compound	space group	system	functional	remark	result	experimental value
HfTiInN	P-3m1	Fe substituting for Ti, 1 in 8	r²SCAN	-	cell parameter a 3.167 Å; unit-cell parameter c 14.33 Å; average nearest-neighbor distance at the 3-coordinate dopant site 2.162 Å; ΔV/V (per-atom volumes) -0.209 %	-
CrB	Cmcm	(100) surface, 8.7 Å film	optB86b-vdW	doubtful: it includes the strain energy of another functional's geometry	specific surface energy 4.54 J m⁻²	-
hexagonal Ti2Ta(10-11)	P6/mmm	6.8 Å thick film	HSEsol	doubtful: it includes the strain energy of another functional's geometry	specific surface energy 2.56 J m⁻²	-
cubic SrTiO3	Pm-3m	Er substituting for Sr, 1 in 8	PBEsol	doubtful: the cell's symmetry or starting geometry may have kept it from a lower structure	average nearest-neighbor distance at the 12-coordinate dopant site 2.696 Å; ΔV/V (per-atom volumes) -0.509 %	-
Ti8Ta4CoNi3	I4/mmm	-	PBEsol	-	enthalpy of formation -0.19 eV/atom	-
InAlSe2	P-1	-	HSE06	-	calculated energy band gap 0.90 eV	-
HfTiS2Se2	-	Ta substitutional on Hf in a sheet, site fraction 1/6	HSE06	doubtful: a missing or small moment may come from starting with too little spin, or none	work function Φ 5.13 eV	-
SrBiO2Br	P21/m	(010) surface, 10.6 Å film	r²SCAN	-	VBM depth below vacuum 5.42 eV	-
orthorhombic SnZrS3(010)	Pnma	5.5 Å thick film	HSE06	-	calculated min. direct gap 2.469 eV	bulk SnZrS3 (Pnma): band gap 1.21 eV (powder, optical measurement)
SrRuP	P4/nmm	-	PBEsol	without LO-TO splitting	highest phonon wavenumber at q = 0 (without LO–TO splitting) 370 cm⁻¹	-
hexagonal Co2PdNi(11-20)	P-6m2	3.8 Å thick film	PBEsol	-	mean distance to the closest neighbouring atom 2.357 Å; geometric slab thickness excluding atomic radii 2.826 Å; separation of the closest pair of atoms 2.189 Å	-
RuNi2Cu2	R-3m	(0001) surface, 10.2 Å film	SevenNet-0 (machine-learned potential)	-	specific surface energy 1.16 J m⁻²	-
hexagonal C40 TiSi2(0001)	-	10.9 Å thick film	PBEsol	-	work function Φ 3.77 eV	TiSi2 (Fddd): work function 4.53 eV (photoemission in ultrahigh vacuum)
KAg2	P63/mmc	Hf substituting for K, 1 in 12	r2SCAN+D3(BJ)-ATM+SOC	-	DOS within ~0.4 eV of E_F 0.368 states/eV per atom	-
A15 Mo3Si	Pm-3n	Ca substitutional on Mo, site fraction 1/24	HSE06	-	DOS within ~0.4 eV of E_F 0.384 states/eV per atom	-
monoclinic MgBi2O4(010)	C2/m	6.7 Å thick film	HSE06	-	calculated min. direct gap 3.394 eV	-